Formula  Space group  Functional  Result  experimental value
C30H30CoF6N6O2  P-1  r2SCAN+rVV10 shifted to the HSE06 gap  refractive index at long wavelengths 1.69; electronic permittivity 2.84; refractive index at 589 nm 1.72; birefringence at long wavelengths 0.179; birefringence at 589 nm 0.204; Abbe number 26  -
RbNbOBr4  C2  r2SCAN+rVV10 shifted to the HSE06 gap  refractive index at long wavelengths 2.09; electronic permittivity 4.36; refractive index at 589 nm 2.24; birefringence at long wavelengths 0.234; birefringence at 589 nm 0.383; Abbe number 6.9  -
VHBr4  C2/c  r2SCAN+U+rVV10 shifted to the HSE06 gap  refractive index at long wavelengths 1.96; electronic permittivity 3.82; refractive index at 589 nm 2.09; birefringence at long wavelengths 0.125; birefringence at 589 nm 0.212; onset of direct absorption at 1 per μm 2.43 eV  -
YCrPoO6  P-31c  r2SCAN shifted to the HSE06 gap  refractive index at long wavelengths 2.44; electronic permittivity 5.94; refractive index at 589 nm 3.28; birefringence at long wavelengths 0.573; birefringence at 589 nm 1.541; onset of direct absorption at 1 per μm 2.05 eV  -
K(H2SO4)(HSO4)  P21/c  r2SCAN shifted to the HSE06 gap  refractive index at long wavelengths 1.51; electronic permittivity 2.27; refractive index at 589 nm 1.52; birefringence at long wavelengths 0.050; birefringence at 589 nm 0.052; Abbe number 88  -
Rb3GdSb2O6  P-3m1  r2SCAN shifted to the HSE06 gap  refractive index at long wavelengths 1.86; electronic permittivity 3.46; refractive index at 589 nm 1.91; birefringence at long wavelengths 0.070; birefringence at 589 nm 0.087; Abbe number 22  -
SrBiTaO6  P-31c  r2SCAN shifted to the HSE06 gap  refractive index at long wavelengths 2.04; electronic permittivity 4.17; refractive index at 589 nm 2.13; birefringence at long wavelengths 0.211; birefringence at 589 nm 0.260; Abbe number 15  -
K4NiO4  P42/nmc  r2SCAN+U shifted to the HSE06 gap  refractive index at long wavelengths 1.88; electronic permittivity 3.52; refractive index at 589 nm 2.41; birefringence at long wavelengths 0.077; birefringence at 589 nm 0.749; onset of direct absorption at 1 per μm 2.18 eV  -
Mg3MnO4  Pm-3m  r2SCAN+U shifted to the HSE06 gap  refractive index at long wavelengths 1.81; electronic permittivity 3.27; refractive index at 589 nm 1.84; Abbe number 42; onset of direct absorption at 1 per μm 4.42 eV; calculated onset above band gap 0.86 eV  -
BaAsSe3  P21/c  r2SCAN+rVV10 shifted to the HSE06 gap  refractive index at long wavelengths 2.57; electronic permittivity 6.62; refractive index at 589 nm 2.89; birefringence at long wavelengths 0.093; birefringence at 589 nm 0.085; onset of direct absorption at 1 per μm 2.56 eV  -
RbPbAuS2  Cmme  r2SCAN+rVV10 shifted to the HSE06 gap  refractive index at long wavelengths 2.53; electronic permittivity 6.40; refractive index at 589 nm 2.79; birefringence at long wavelengths 0.036; birefringence at 589 nm 0.160; onset of direct absorption at 1 per μm 1.43 eV  -
(NH4)2SnCl6  Fm-3m  r2SCAN+rVV10 shifted to the HSE06 gap  refractive index at long wavelengths 1.76; electronic permittivity 3.10; refractive index at 589 nm 1.79; Abbe number 34; onset of direct absorption at 1 per μm 4.14 eV; calculated onset above band gap 0.50 eV  refractive index = 1.688 (powder, at 589 nm, grain immersion in white light)